crystal  space group  case  measured  theory  remark  theoretical band gap [eV]
(110) PtAu<sub>3</sub> surface  Pmmm  t<sub>film</sub> = 7.0 Å  -  r²SCAN+SOC  -  0.00
CaIrIn4  Pmma  (001) surface, 7.4 Å film  -  r²SCAN+SOC  -  0.00
Ta<sub>3</sub>W<sub>2</sub>Mo<sub>2</sub>  Fmmm  -  -  hybrid DFT (HSE06)  -  0.00
YTaN<sub>2</sub>O  Pmc2<sub>1</sub>  -  YTaN2O (alloy, Pnma): band gap = 2.1 eV (diffuse reflectance)  HSEsol  -  3.57
Mg<sub>4</sub>Zn<sub>3</sub>CdTe<sub>8</sub>  C2  -  -  M05  -  3.67
(010) Bi<sub>3</sub>SbSe<sub>6</sub> surface  P2<sub>1</sub>/m  t<sub>film</sub> = 6.1 Å  -  hybrid DFT (HSE06)  doubtful: the cells may differ in a second way, such as a distortion that only some of them made, so their differences needn't come from the stated change  1.64
MgAgCl<sub>3</sub>  P2<sub>1</sub>/m  -  -  HISS  -  5.05
SnPbGe<sub>4</sub>Si<sub>10</sub>  Amm2  -  -  hybrid DFT (HSE06)  -  0.97
(11-20) SrLaAsS surface  R3m  t<sub>film</sub> = 6.5 Å  -  hybrid DFT (HSE06)  -  0.98
Cu2InAlS4  I-42m  (100) surface, 10.8 Å film  -  DFT (r2SCAN)  -  0.85
(100) HfNi<sub>2</sub>Cu surface  I4/mmm  t<sub>film</sub> = 7.5 Å  -  HISS+SOC  -  0.00
HfO2  Pca21  -  HfO2 (monoclinic, P21/c): band gap = 5.7 eV  HISS  -  6.96
Mg3Y4Bi  R-3m  (10-10) surface, 7.7 Å film  -  hybrid DFT (HSE06)  -  0.00
Pb<sub>3</sub>S<sub>2</sub>Se  C2/c  -  -  r²SCAN+rVV10  -  0.65
(111) fluorite CeO<sub>2</sub> surface  -  t<sub>film</sub> = 9.3 Å  bulk CeO2 (cubic, Fm-3m): band gap = 3.2 eV  hybrid DFT (HSE06)  -  3.58
BiTe<sub>2</sub>Cl<sub>4</sub>  P-1  -  -  GW (G0W0 from r²SCAN)  -  2.54
KRbCdCl2Br2  Cmcm  -  -  DFT (r2SCAN)  -  3.42
ordered InTe<sub>0.25</sub>S<sub>0.75</sub>  Pm  -  -  DFT (r2SCAN)  -  1.39
(100) Zr<sub>8</sub>Cu surface  I4/mmm  t<sub>film</sub> = 4.7 Å  -  DFT (r2SCAN)  -  0.00
Pt<sub>4</sub>ZnCd<sub>2</sub>Al  Fmm2  -  -  hybrid DFT (HSE06)  -  0.00
ScIrCoGa  F-43m  -  -  hybrid DFT (HSE06)  -  0.00
MgZr2Ir3  P4/mmm  (101) surface, 12.4 Å film  -  hybrid DFT (HSE06)  -  0.00
(001) Al<sub>5</sub>Se<sub>8</sub> surface  F-43m  t<sub>film</sub> = 15.6 Å  -  PBEsol+D3  -  0.00
(10-10) Hf<sub>2</sub>V<sub>3</sub>Fe surface  P6<sub>3</sub>/mmc  t<sub>film</sub> = 13.3 Å  -  hybrid DFT (HSE06)  -  0.00